compound, symmetry, case, theory, remark, V/N [A^3/atom], experimental value
MgCo3O4, P3m1, -, rigid-ion Morse (force field), -, 12.0, -
VMn2Sn, Fm-3m, -, PBEsol, -, 13.1, -
Sr2PbSnO6, P4/mmm, -, PBEsol, -, 14.3, -
tricopper silicide, P-6m2, -, RPBE, -, 12.8, -
Cu2InScO4, P-3m1, -, PBEsol, -, 13.0, -
SbTiNbO6, P-1, -0.5% biaxial strain in the (001) plane, r2SCAN, -, 12.2, -
MgZn3O4, P3m1, +1.5% (0001) biaxial strain, rigid-ion Morse (force field), -, 11.8, -
CsCl-type VFe, -, -, PBEsol, -, 11.4, volume = 12.32 Å³/atom (diffraction)
K4GeCS6, P-62m, -, RPBE, -, 31.6, -
lanthanum aluminate, I4/mcm, -, PBEsol, -, 10.8, LaAlO3 (Pm-3m): volume = 11.11 Å³/atom (diffraction)
Zn5SSe3Te, Imm2, +3% (001) biaxial strain, PBEsol, -, 23.3, -
LiNbS3, P4mm, -, PBEsol, -, 24.1, -
Ge2As2Te5, P-3m1, -1.6% (0001) biaxial strain, rev-vdW-DF2, -, 27.2, -
germanium nitride, I-43d, -, LDA, -, 11.2, -
NbMoN2, Imm2, +1.5% (001) biaxial strain, MACE-MPA-0 (machine-learned potential), -, 10.6, -
Pr2Ni12P7, P-6, -, PBE, -, 12.8, -
Hf2NbTi3C6, C2/m, -2.4% biaxial strain in the (001) plane, PBE, -, 10.8, -
MgZnO2, R3m, -, PBEsol, -, 11.9, -
Ba2ZrTiO6, Pmm2, +1% (010) biaxial strain, PBE, -, 14.5, -
SiGe, P63/mmc, -, PET-OMat-S (machine-learned potential), doubtful: it relaxed to a cell whose proportions differ from the given one's by over 8%, 18.4, -
CsVSiO4, P63, -, PBE+U, -, 18.3, -
HfSeN2S, I-4m2, -, PBEsol, doubtful, 15.5, -
AlGa3O6, R3, -, PBE, -, 9.8, -
Pd3Bi2AlI2, I-4m2, at 4.5 gigapascals, PBE+D3(BJ), -, 22.8, -